First-principles data

Task: estimate the r²SCAN result for the Y3Ge4 (114) surface in Cmcm.
Answer: vacuum work function 3.57 eV

Task: estimate the r²SCAN result for the Fe6SiB2 (111) surface in Immm.
Answer: vacuum work function 4.86 eV

Q: What does r²SCAN give for a (0001) slab of SnTe2 (tin ditelluride) in P-3m1?
A: The vacuum work function is 5.36 eV.

Task: estimate the r²SCAN result for the NaAgGa6 (211) surface in P4/mmm.
Answer: vacuum work function 3.91 eV

Q: What does r²SCAN give for the rock salt columbium carbide (100) surface?
A: The vacuum work function is 3.65 eV.
In experiments on NbC (Fm-3m), the work function is 4.1 eV.

Q: What does r²SCAN give for the V5C2 (111) surface in P-1?
A: The vacuum work function is 3.54 eV.

Task: estimate the r²SCAN result for the Y5BS4 (001) surface in I4/m.
Answer: vacuum work function 2.52 eV

Task: estimate the r²SCAN result for the Nb4CrSi3 (210) surface in I4/mcm.
Answer: vacuum work function 4.29 eV

Task: estimate the r²SCAN result for the (10-14) surface of Tb2PtAl6Si4 in R-3m.
Answer: vacuum work function 4.23 eV

Q: What does r²SCAN give for a (021) slab of cementite (triiron carbide) in Pnma?
A: The vacuum work function is 4.49 eV.

Task: estimate the r²SCAN result for the BiRe2O6 (401) surface in C2/c.
Answer: vacuum work function 4.91 eV

Task: estimate the r²SCAN result for the Nb5GaSb2 (321) surface in I4/mcm.
Answer: vacuum work function 4.06 eV

Q: What does r²SCAN give for a (102) slab of Fe3Si (triiron silicide) in P4/mmm?
A: The vacuum work function is 4.69 eV.

Task: estimate the r²SCAN result for a (10-10) slab of Ta2C (ditantalum carbide) in P-31m.
Answer: vacuum work function 3.49 eV

Task: estimate the r²SCAN result for the bcc vanadium metal (411) surface.
Answer: vacuum work function 3.81 eV
Measurements on V (bcc, Im-3m) find a work function of 4.3 eV (photoelectric emission).

Q: What does r²SCAN give for the FeCo3Al2 (10-13) surface in P-3m1?
A: The vacuum work function is 4.58 eV.

Task: estimate the r2SCAN+rVV10 result for the Sc3AsTe2 (10-1) surface in C2/m.
Answer: vacuum work function 3.46 eV

Task: estimate the r2SCAN+rVV10 result for the AgSe2 (100) surface in Pa-3.
Answer: vacuum work function 5.25 eV

Task: estimate the r²SCAN result for the (103) surface of TmHgO in P4/nmm.
Answer: vacuum work function 3.28 eV

Task: estimate the r²SCAN result for the LaNi3In6 (011) surface in Pmmn (treated as non-magnetic).
Answer: vacuum work function 3.62 eV

Q: What does r²SCAN give for the BaMg11Au (001) surface in C2/m?
A: The vacuum work function is 2.88 eV.

Task: estimate the r²SCAN result for the Sc6Ni2In (111) surface in Immm (treated as non-magnetic).
Answer: vacuum work function 3.63 eV

Q: What does r²SCAN give for the Y5Pt3 (10-12) surface in P63/mcm?
A: The vacuum work function is 3.19 eV.

Q: What does r2SCAN+rVV10 give for the Sr2Y3Te6 (010) surface in C2/m?
A: The vacuum work function is 3.56 eV.